Experiment gives bulk Mo3InSe3 (P63/m) a band gap of 0 eV (a metal, no gap). PBE predicts that the (0001) surface of Mo3InSe3 in P63/m (11.1 Å film) has a computed band gap of 0.00 eV. As measured, bulk In2O3 (corundum (α), R-3c) has an optical gap of 3.7 eV. HSE06 predicts that a rhombohedral In2O3(0001) slab (4.8 Å slab) has a computed band gap of 2.62 eV.